1. IrFeZr2 (space group P4/mmm, #123): MACE-MPA-0 (machine-learned potential) lowest q = 0 optical phonon frequency ν_opt (minus sign if imaginary) 83.34 cm⁻¹
2. Ba2ScTaO6 (space group P4/mmm), -1.5% uniaxial strain along [001]: DFT-LDA calculated lowest direct bandgap 1.049 eV; vs measured: unstrained Ba2ScTaO6 (Fm-3m): band gap = 4.66 eV (powder, diffuse reflectance)
3. Y4SeS4 (space group C2/m), on the lattice of Sc4SeS4: DFT (PBEsol) density of electronic states g(E) within roughly 0.2 eV on either side of the Fermi level 0.284 states/eV per atom
4. In9AgNi5 (space group P31m, #157), +2% isotropic strain within the (0001) plane: r2SCAN meta-GGA calculated bandgap energy 0.00 eV
5. CuFeNiCo (space group Pmm2, #25), +3% isotropic strain within the (001) plane: DFT (PBEsol) net spin moment 1.19 μ_B/atom
6. BaAgAlF6 (space group P312): TPSS median optical transition energy 13.83 eV
7. Mo3VSe8 (space group P-6m2): AM05+SOC net spin moment 0.07 μ_B/atom
8. TaRuO4 (space group P2/c, #13): r2SCAN meta-GGA mean atomic volume 11.1 Å³/atom
9. ordered Cd0.25Mg0.75S0.5Te0.5 (space group R3m, #160): DFT (PBEsol) harmonic mean of the directional hole effective masses 0.310 m₀
10. Li2Ba2SbBi (space group P-6m2): r2SCAN meta-GGA mean atomic volume 32.8 Å³/atom
11. plumbous oxide (space group Fm-3m, #225), with the lattice vectors of BaO: PET-OMat-S (machine-learned potential) polycrystalline longitudinal sound velocity 2.652 km s⁻¹, isotropic aggregate VS 1.450 km s⁻¹, Debye temperature (elastic) 171.5 K
12. C4H4O2 (space group P21), +3% biaxial strain in the (001) plane: r2SCAN+D3(BJ) mean atomic volume 10.1 Å³/atom; vs measured: unstrained C4H4O2 (P21): volume = 10.73 Å³/atom (262 K, diffraction)